Calculated properties

crystal	symmetry	observed	method	volume [Å³ per atom]
CdI2-type MgI2	#164	volume 34.18 Å³/atom (150 K, diffraction)	r2SCAN+rVV10	34
monoclinic TlCl3	#15	-	r2SCAN	33
orthorhombic LiThFeH5	#20	-	r2SCAN	10
orthorhombic K2MnP2O7	#59	-	r2SCAN+U	19